Computed values

Crystal  Symmetry  System  experiment  Theory  Remark  Highest zone-center phonon [cm⁻¹]
Sc2AsBi  P63/mmc  at 1.5 GPa  -  PBEsol  without LO-TO splitting  249
trigonal Cd$_{4}$Mg$_{2}$STe$_{5}$  P3m1, No. 156  -  -  r2SCAN  without LO-TO splitting  298
orthorhombic SnGe$_{5}$  Imm2, No. 44  biaxial ε$_{∥}$ = +3%, (010) plane  -  GFN1-xTB (tight binding)  without LO-TO splitting  231
tetragonal RbAuC$_{2}$  P4/mmm, No. 123  -  highest zone-centre phonon = 1991 cm⁻¹ (powder, Raman)  PBEsol  without LO-TO splitting  1983
chalcopyrite cadmium germanium arsenide  -  shear strain of +3.6% between the [001] and [110] directions  CdGeAs2 (I-42d): highest zone-centre phonon = 274 cm⁻¹ (at room temperature, by Raman scattering, on a slice of an ingot)  r2SCAN  without LO-TO splitting  267
rhombohedral In$_{4}$GaP$_{3}$Sb$_{2}$  R3m, No. 160  (11-20)-plane biaxial strain: +1.6%, cell clamped out of plane  -  r2SCAN  without LO-TO splitting  308
SrAl2TiO6  R-3  -  -  PET-OMat-S (machine-learned potential)  without LO-TO splitting  644
trigonal W$_{3}$MoS$_{3}$Se$_{5}$  P3m1, No. 156  at p = 3 GPa  -  r2SCAN+D3(BJ)  without LO-TO splitting  430
monoclinic Ga$_{3}$BNAs$_{3}$  Cm, No. 8  -  -  r2SCAN  without LO-TO splitting  800
La2InGa  P4/mmm  -  -  PBEsol  without LO-TO splitting  121
triclinic BaAl$_{2}$SiSe$_{6}$  P1, No. 1  biaxial ε$_{∥}$ = -1.2%, (010) plane  -  HSE06  without LO-TO splitting  451
LaSeO3F  P-1  -  -  r2SCAN  without LO-TO splitting  845
Mg2SnGeAs4  I-4  -  -  MACE-MPA-0 (machine-learned potential)  without LO-TO splitting  287
orthorhombic KNa$_{2}$MgH$_{5}$  Immm, No. 71  -  -  r2SCAN+D4  without LO-TO splitting  1449
Cd3HgSe2Te2  P3m1  -  -  rev-vdW-DF2  without LO-TO splitting  180
tetragonal WRu$_{2}$Ga  P4/mmm, No. 123  -  -  PBEsol  without LO-TO splitting  228